Computed values

monoclinic NiAg$_{3}$In$_{2}$ (No. 10) by SOGGA11 -> E$_{form}$ -0.02 eV atom⁻¹
cubic PdMgSn (No. 216) by RPA@r2SCAN -> E$_{form}$ -0.56 eV atom⁻¹
InGa5BAs7 (R3m) by DFT (LDA) (remark: doubtful: it includes the strain energy of another functional's geometry) -> E$_{form}$ -0.14 eV atom⁻¹
Pt4Zn (I4/m) by MACE-MPA-0 (machine-learned potential) -> E$_{form}$ -0.23 eV atom⁻¹
BeAl2Te3Se (P1) by DFT-PBEsol -> E$_{form}$ -0.47 eV atom⁻¹
orthorhombic Rh$_{2}$Sn$_{3}$Pb (No. 42) by BEEF-vdW -> E$_{form}$ -0.28 eV atom⁻¹
monoclinic In$_{3}$GaTe$_{10}$ (No. 8) by rVV10 -> E$_{form}$ -0.19 eV atom⁻¹
Ti2CuPd5 (I4/mmm) by hybrid DFT (HSE06) -> E$_{form}$ -0.65 eV atom⁻¹
SnPb2ZnSeTe3 (Pm) by DFT (r2SCAN) -> E$_{form}$ -0.42 eV atom⁻¹
tetragonal AuZn$_{2}$Ga (No. 123) by PET-MAD-S 1.6 (machine-learned potential) -> E$_{form}$ -0.09 eV atom⁻¹
Sc2HfO (Cmmm) by hybrid DFT (HSE06) -> E$_{form}$ -1.48 eV atom⁻¹
tetragonal Fe$_{6}$SnSi (No. 123) by AM05 -> E$_{form}$ -0.17 eV atom⁻¹
KGeSb (P63mc) by r2SCAN-L -> E$_{form}$ -0.34 eV atom⁻¹
monoclinic CsAlTe$_{2}$ (No. 15) by DFT (r2SCAN) -> E$_{form}$ -1.02 eV atom⁻¹
orthorhombic BaCaPd$_{2}$O$_{6}$ (No. 38) by DFT (r2SCAN) -> E$_{form}$ -1.56 eV atom⁻¹
LuOsSi3 (I4mm) by hybrid DFT (HSE06) -> E$_{form}$ -0.58 eV atom⁻¹
Ce2NBi (P4/nmm) by DFT (r2SCAN) -> E$_{form}$ -1.43 eV atom⁻¹
monoclinic Ba$_{2}$LiMgAu$_{4}$Zn$_{4}$ (No. 12) by PET-OMat-S (machine-learned potential) -> E$_{form}$ -0.52 eV atom⁻¹
NaAlO2 (I-42d) by hybrid DFT (HSE06) -> E$_{form}$ -2.70 eV atom⁻¹; vs observed: NaAlO2 (Pna21): formation enthalpy = -273 kcal/mol (298 K)
Si3GeSn2 (I-4m2) by PET-OMat-S (machine-learned potential) -> E$_{form}$ 0.14 eV atom⁻¹
monoclinic hafnium oxide (No. 14) by r2SCAN+D3(BJ)-ATM -> E$_{form}$ -3.83 eV atom⁻¹; vs observed: formation enthalpy = -1145 kJ/mol (298 K, Barin thermochemical tables)
SnGeSe4 (I-4) by PET-OMat-S (machine-learned potential) -> E$_{form}$ -0.29 eV atom⁻¹
trigonal CaLu$_{2}$S$_{3}$ (No. 164) by DFT-PBEsol -> E$_{form}$ -2.04 eV atom⁻¹
CuInGeS4 (I-4) by PET-OMAD-S+D3(BJ) (machine-learned potential) -> E$_{form}$ -0.52 eV atom⁻¹